Simulation summary

Compound; Space group; Case; Method; Remark; Result; measured
Zn5Hg2SeTe6; Imm2; -; Stillinger-Weber (force field); -; "G_VRH 19.77 GPa; modulus of elasticity (Hill average) 52.76 GPa; VRH Poisson's ratio 0.334; polycrystalline longitudinal sound velocity 3.506 km/s; polycrystalline shear wave velocity 1.751 km/s; Debye temperature from elastic constants 190.5 K"; -
hafnium titanium oxide (Hf2TiO6); P-3m1; -; PET-OMat-S (machine-learned potential); -; average volume per atom 10.4 Å^3/atom; -
hafnium zirconium tantalum selenide (HfZr2TaSe8); P2/m; ε_[001] = -3.6%, uniaxial; PBE+D3(BJ); -; average volume per atom 22.6 Å^3/atom; -
W3ReS4Te4; Pm; -; r2SCAN+D3(BJ); -; average distance from the Re site to its 8 nearest neighbors 2.616 Å; -
Ga2Al2SiO8; Cm; (001) biaxial strain, ε = +1.5%; r2SCAN; -; "length of lattice vector a 12.24 Å; unit-cell parameter b 2.945 Å; c 9.165 Å; D_calc 4.368 g cm⁻³; ⟨dNN⟩ 1.799 Å; minimum first-shell distance around Ga 1.821 Å"; -
InGaPSb; P3m1; lattice fixed to that of InGaAsSb; PET-OMat-S (machine-learned potential); without LO-TO splitting; maximum zone-center phonon frequency (no LO-TO splitting) 286 cm^-1; -
WRuP2Cl2; P-6m2; -; rev-vdW-DF2; -; DOS within ~0.2 eV of EF 0.462 states/eV per atom; -
Pd (palladium); -; -; PBEsol; -; "elastic stiffness coefficient c44 77.24 GPa; VRH Poisson's ratio 0.382; polycrystalline longitudinal sound velocity 4.773 km/s; polycrystalline shear wave velocity 2.087 km/s; Debye temperature from elastic constants 287.2 K"; C44 = 72 GPa (cubic, single crystal, 298 K, adiabatic), Poisson's ratio = 0.39 (polycrystal, 295 K), longitudinal speed of sound = 4540 m/s, or 4.54 km/s (fcc, 293 K), transverse speed of sound = 2.005 km/s (cubic, 0 K), Debye temperature = 271 K (compiled low-temperature limit)
Ta-W compound TaW; Cmmm; -; LAK; -; average volume per atom 17.5 Å^3/atom; -
lead strontium titanium oxide (PbSrTi2O6); I-42m; -; revPBE; doubtful: it includes the strain energy of another functional's geometry; E_form -2.68 eV per atom; -
Sn2Ge2SSe3; Pm; +2.4% biaxial strain in the (001) plane; rev-vdW-DF2; doubtful: the k-points may have missed a band edge, or a crossing of bands; calculated bandgap energy 0.74 eV; -
Ge3C; P3m1; -; GFN1-xTB (tight binding); -; compression modulus 95 GPa; -
Ge2SSe; Pmn2_1; -; PBEsol; doubtful: it includes the strain energy of another functional's geometry; relative energy vs. Pm ordering 0.321 meV per atom; -
corundum-type chromia; -; +1.2% shear deformation between [11-20] and [1-100]; PET-OMat-S (machine-learned potential); -; "strain energy Es 0.458 meV per atom; stress in shear 1.208 GPa"; -
V2AsPO8; I-4; -; PBEsol; -; highest spin moment of any atom 1.726 μ_B; -
AlBN2; Amm2; -; GLLB-SC; -; hole effective mass (harmonic mean over directions) 1.460 m_0; -